Simulation summary

With hybrid DFT (HSE06), we obtain for MoP2 (molybdenum diphosphide) (space group C2/m) (+2.4% uniaxial strain along [001], other dimensions held) a calculated band-gap energy of 0.00 eV. When unstrained MoP2 (orthorhombic Cmc21) is measured, the band gap is 0 eV (metallic, no gap).
Calculations on HfW2Si2C5 (space group R3m) with PET-OMAD-S (machine-learned potential) yield a B0 of 208 GPa.
Calculations on Si2H8NO2P (space group P21/c) with rVV10 yield an average volume per atom of 11.5 Å3/atom.
Calculations on weberite-type La3NbO7 (space group Pnma) (+2.4% biaxial strain in the (100) plane) with evGW0@r2SCAN yield a calculated band-gap energy of 5.09 eV. Experiment gives unstrained La3NbO7 (phase not stated) a band gap of 3.9 eV (powder).
Calculations on Na5TlFeO4 (space group Cc) with PBE+U yield a formation energy per atom of -1.32 eV/atom.
With r2SCAN+D3(BJ), we obtain for MoVS4 (space group R3m) a density of states within about 0.2 eV of the Fermi energy of 0.170 states/eV per atom, a near-EF spin polarization of -68.60 % and a maximum local spin moment of 0.986 Bohr magnetons.
Calculations on beta-antimony(III,V) oxide with hybrid DFT (HSE06) yield a calculated Eg^dir of 3.470 eV. As measured, SbO2 (Pna21) has a band gap of 3.26 eV (powder, UV-vis absorption at room temperature).
With DFT (r2SCAN), we obtain for Nb6Sn2As (space group P-62m) an average volume per atom of 18.6 Å3/atom.
With DFT (r2SCAN), we obtain for V6NiBi2 (space group P-62m) (remark: without LO-TO splitting) a highest optical phonon frequency at Γ of 296 cm-1.
Calculations on CaNiO2 (space group P4/mmm) (at 12 GPa) with SCAN yield a density of states within about 0.2 eV of the Fermi energy of 0.430 states/eV per atom, a mean Fermi velocity ⟨vF⟩ of 1.878 10⁵ m/s and a maximum local spin moment of 0.132 Bohr magnetons.
With DFT (r2SCAN), we obtain for InSb (indium(III) antimonide) (space group P-6m2) a mass density of 7.269 g cm⁻³ and a ⟨d⟩ from the Sb site to its 12 NNs of 3.368 Å. Measurements on InSb (cubic -43m, F-43m) find a density of 5770 kg/m³.
With hybrid DFT (HSE06), we obtain for RuPd2Si4 (space group R-3m) (on the lattice of RuNi2Si4) a calculated band-gap energy of 0.00 eV.
Calculations on Ge2PbC2 (space group Ima2) (on the lattice of Ge2SnC2) with DFT (PBEsol) yield a calculated band-gap energy of 0.00 eV.
With PBEsol+DMFT, we obtain for Fe4CoSn2 (space group R-3m) (at 6 GPa) a largest screened d-shell local moment in the paramagnetic phase of 2.182 Bohr magnetons and a largest instantaneous d-shell magnetic moment of 2.510 Bohr magnetons.
Calculations on Ga2PAs (space group Cm) (+2% biaxial strain in the (010) plane) with GFN1-xTB (tight binding) yield a strain energy of 7.119 meV/atom and a half-trace of the in-plane stress tensor (compression negative) of 2.424 GPa.
With TASK, we obtain for Ca2In (space group Cmcm) (at 3 GPa) a density of states within about 0.2 eV of the Fermi energy of 0.529 states/eV per atom.